layered hexagonal (held flat) GaN with B on 8.33% of the cation sites, clamped to the wurtzite phase's (0001) plane at -1% biaxial strain, one quasi-random Ga44B4N48 cell; PBEsol (remark: not checked against measurements); cell parameter a 3.098 Å; unit-cell parameter c 5.358 Å
zinc-blende-type Al$_{0.67}$Sc$_{0.33}$N alloyed with Gd at a cation fraction of 12.5%, fully relaxed Al$_{26}$Sc$_{16}$Gd$_6$N$_{48}$ supercell, one special quasi-random structure; r2SCAN (remark: not checked against measurements); cell parameter a 4.653 Å
Gd-doped rocksalt AlN with 25% of the cation sites substituted, fully relaxed Al$_{36}$Gd$_{12}$N$_{48}$ supercell, one special quasi-random structure; PBEsol (remark: not checked against measurements); cell parameter a 4.365 Å
zinc and tantalum co-doped GaN, rocksalt phase, at 33.3% and 16.7% of the cation sites, respectively, fully relaxed Ga$_{24}$Zn$_{16}$Ta$_8$N$_{48}$ supercell, one special quasi-random structure; r2SCAN (remark: not checked against measurements); cell parameter a 4.316 Å
rutile TiO2 with 2 P for Ti and 2 N for O in 8 formula units, lowest arrangement found, stress-free, space group C2, the ideal rutile cell's axes a ≤ b; PBEsol (remark: not checked against measurements; the rutile cell is partly reconstructed); lattice parameter along the a axis 4.701 Å; lattice constant b 4.701 Å; c-axis length 2.989 Å; V/Z 32.68 Å^3; maximum angular distortion of the unit cell from 90° 6.8 deg
Al$_{0.75}$Sc$_{0.25}$N (wurtzite), Zn content 4.17% and Hf content 4.17% of cation sites, fully relaxed Al$_{32}$Sc$_{12}$Hf$_2$Zn$_2$N$_{48}$ supercell, one special quasi-random structure; r2SCAN (remark: not checked against measurements); cell parameter a 3.251 Å; unit-cell parameter c 5.028 Å
the 180° domain wall on (10-10) in wurtzite Al0.750Gd0.250N, the zigzag inversion boundary IDB*, one random arrangement of 216 sites; r2SCAN+rVV10; unit-cell edge a of a single domain 3.297 Å; single-domain lattice constant c 5.149 Å
perovskite KNbO3, (001) film at 0% biaxial strain, space group R3m, pseudocubic axes a ≤ b; r2SCAN+rVV10 (remark: not checked against measurements); lattice parameter along the a axis 4.007 Å; lattice constant b 4.007 Å; c-axis length 4.007 Å; V/Z 64.34 Å^3; avg. ∠M–X–M (X = anion linking MX₆ octahedra) 171.6 deg; maximum angular distortion of the unit cell from 90° 0.1 deg
zinc-blende-type Al$_{0.67}$Sc$_{0.33}$N alloyed with Gd at a cation fraction of 16.7%, fully relaxed Al$_{24}$Sc$_{16}$Gd$_8$N$_{48}$ supercell, one special quasi-random structure; r2SCAN (remark: not checked against measurements); cell parameter a 4.692 Å
layered Ruddlesden-Popper perovskite Sr$_4$Ti$_3$O$_{10}$, (001) film clamped to the lattice of SrRuO3, space group I4/mmm, the ideal Ruddlesden-Popper cell's axes a ≤ b; r2SCAN+rVV10 (remark: not checked against measurements); lattice parameter along the a axis 3.910 Å; lattice constant b 3.910 Å; c-axis length 28.000 Å; V/Z 213.99 Å^3; avg. ∠M–X–M (X = anion linking MX₆ octahedra) 179.0 deg
polar orthorhombic Hf$_{0.5}$Zr$_{0.5}$O$_2$ (space group 29) with cation-site Sr at 6.25% and compensating O vacancies on 3.12% of the O sublattice, fully relaxed Hf$_{15}$Zr$_{15}$Sr$_2$O$_{62}$ supercell, one special quasi-random structure; r2SCAN+rVV10 (remark: not checked against measurements); cell parameter a 5.275 Å; b 5.046 Å; unit-cell parameter c 5.113 Å
wurtzite GaN doped with 8.33% Er on the cation sites, fully relaxed Ga$_{44}$Er$_4$N$_{48}$ supercell, one special quasi-random structure; r2SCAN+rVV10 (remark: not checked against measurements); cell parameter a 3.228 Å; unit-cell parameter c 5.209 Å
cuprostibite (Cu$_2$Sb); RPBE; unit-cell edge length a 4.0793 Å; c-axis length 6.2101 Å; vs lab value: a = 3.99, c = 6.09 Å (Cu2Sb type)
rock-salt MgO with 4 Be for Mg in 16 formula units, one quasi-random cell, (111) film clamped to the lattice of VN, space group P1, pseudocubic axes a ≤ b ≤ c; LDA (remark: not checked against measurements; for one orientation of the dopants); lattice parameter along the a axis 4.057 Å; lattice constant b 4.070 Å; c-axis length 4.144 Å; V/Z 17.09 Å^3; maximum angular distortion of the unit cell from 90° 2.1 deg
Gd-doped layered hexagonal GaN (16.7% of cation sites, layers held flat), epitaxial constraint: wurtzite-phase (0001), biaxial strain +2%, single quasirandom configuration, Ga$_{40}$Gd$_8$N$_{48}$; PBEsol (remark: not checked against measurements); cell parameter a 3.359 Å; unit-cell parameter c 4.958 Å
zinc blende GaN, relaxed lattice, no epitaxial constraint; r2SCAN+rVV10; cell parameter a 4.489 Å
Y-doped layered hexagonal Al$_{0.67}$Sc$_{0.33}$N (2.08% of cation sites, layers held flat), fully relaxed Al$_{31}$Sc$_{16}$YN$_{48}$ supercell, one special quasi-random structure; r2SCAN (remark: not checked against measurements); cell parameter a 3.451 Å; unit-cell parameter c 4.302 Å
L21 AgAuZn$_2$; PBEsol; unit-cell edge length a 6.241 Å; vs lab value: a = 6.296 Å (diffraction)
AlN (wurtzite), Ca content 12.5% and Ge content 12.5% of cation sites, fully relaxed Al$_{36}$Ca$_6$Ge$_6$N$_{48}$ supercell, one special quasi-random structure; PBEsol (remark: not checked against measurements); cell parameter a 3.197 Å; unit-cell parameter c 5.097 Å
polar Pca2₁ Hf$_{0.5}$Zr$_{0.5}$O$_2$ with cation-site V and anion-site N fractions of 6.25% and 3.12% respectively, fully relaxed Hf$_{15}$Zr$_{15}$V$_2$O$_{62}$N$_2$ supercell, one special quasi-random structure; PBEsol (remark: not checked against measurements); cell parameter a 5.255 Å; b 5.016 Å; unit-cell parameter c 5.047 Å
Pt$_3$Al [P4/mbm]; r2SCAN; unit-cell edge length a 5.473 Å; c-axis length 7.880 Å; vs lab value: a = 5.465, c = 7.804 Å (GaPt3 type, powder XRD with LaB6 standard)
In$_3$S$_4$ [Fd$\bar{3}$m]; r2SCAN; unit-cell edge length a 11.050 Å; vs lab value: a = 10.724 Å (diffraction)
zinc blende GeSi, assuming an ordered atomic arrangement; HSE06 (as a correction to r2SCAN forces); unit-cell edge length a 5.546 Å
perovskite SrZrO3 with 2 Ca for Sr in 8 formula units, one quasi-random cell, stress-free, space group P21/m, pseudocubic axes a ≤ b ≤ c; LDA (remark: not checked against measurements); lattice parameter along the a axis 4.023 Å; lattice constant b 4.028 Å; c-axis length 4.044 Å; V/Z 65.52 Å^3; avg. ∠M–X–M (X = anion linking MX₆ octahedra) 151.3 deg; maximum angular distortion of the unit cell from 90° 1.0 deg